compound  space group  case  method  result  experiment
LaAl4Si3  P21/c  -  DFT-r2SCAN  net moment 0.0 μB per atom  -
Ag2HfGeO5  P4/nmm  -  DFT-r2SCAN  energy of formation -1.8 eV per atom  -
Ga8Si  Cmce  -  DFT-r2SCAN  net moment 0.0 μB per atom  -
Fe2GeO5  P42/mbc  -  DFT-HSE06  net moment 0.0 μB per atom  -
V4MnFe3  Im-3m  -  DFT-r2SCAN  density 6.80 g/cm³; energy above competing phases 35 meV/atom; cohesive energy 4.59 eV/atom; states at Fermi level 0.57 per eV per atom  -
BaHfAg4  Pmma  -  DFT-r2SCAN  net moment 0.0 μB per atom  -
Mg5CBi2  P4/mmm  -  r2SCAN+rVV10  net moment 0.0 μB per atom  -
Al3CrO6  P321  -  r2SCAN+U  density 4.32 g/cm³; energy above competing phases 41 meV/atom  -
Hf5NbC6  C2/m  -  DFT-r2SCAN  volume 12 Å³ per atom  -
SrNbVO6  P2_1/c  -  DFT-r2SCAN  energy of formation -3.0 eV per atom  -
Na4MgWO6  Fdd2  -  r2SCAN+rVV10  volume 11 Å³ per atom  -
MgSi2C2O  R3m  -  DFT-r2SCAN  bulk modulus 191 GPa  -
Ta2RuSi  P42/n  (110) surface  DFT-r2SCAN  work function 4.2 eV  -
CaLaCo2Ru2  Imm2  -  DFT-PBEsol  shear modulus 31 GPa; Young's modulus 86 GPa  -
Mo3Mn2Ru4Zn2Al  I4/mmm  -  DFT-r2SCAN  bulk modulus 190 GPa  -
ZrTa2O7  Pnma  -  r2SCAN+rVV10  volume 12 Å³ per atom  -
CaC2  P2/m  -  DD-r2SCANH  theoretical band gap 1.9 eV  -
Sr2SnC3  Pmm2  -  r2SCAN+rVV10  volume 20 Å³ per atom  -
AlOCl  Pmmn  -  SCAN  volume 15 Å³ per atom  volume = 16.71 Å³/atom (diffraction)
Sr2Pb2HoCu3O8  P4/mmm  -  a test of r2SCAN's magnetic order (no splitting calculated)  mean altermagnetic splitting in HSE06 0.000 eV  -
SnGe5Si  C2  -  DFT-r2SCAN  energy of formation 0.0 eV per atom  -
MgInAlSiS6  P31  -  DFT-r2SCAN  energy of formation -1.1 eV per atom  -
Mn3SiBi2  P-1  -  r2SCAN+rVV10  largest atomic moment 3.58 μB; magnetisation 0.14 T; size of the spin polarisation at Fermi level 49 %; lead of parallel spins over the best other order -168 meV per magnetic atom  -
CoAgGe  P2_1/c  -  DFT-r2SCAN  net moment 0.0 μB per atom  -
HgSnSe  Cmme  -  r2SCAN+rVV10  volume 27 Å³ per atom  -
NiTi7N8  P2_1/m  (001) face  DFT-r2SCAN  work function 4.2 eV  -
CuRuO3  P-1  -  DFT-r2SCAN  net moment 0.0 μB per atom  -
Ba2PF  P21/c  -  DFT-r2SCAN  energy of formation -2.3 eV per atom  -
SiBI7  R3  -  DFT-r2SCAN  volume 46 Å³ per atom  -
NiFeHTeO6  P1  -  r2SCAN+U  density 5.60 g/cm³; energy above competing phases 47 meV/atom  -
LiMnC  P4/nmm  -  DFT-r2SCAN  energy of formation 0.0 eV per atom  -
YCo(BO3)2  P2/c  -  r2SCAN+U  largest atomic moment 3.03 μB; lead of parallel spins over the best other order -23.4 meV per magnetic atom  -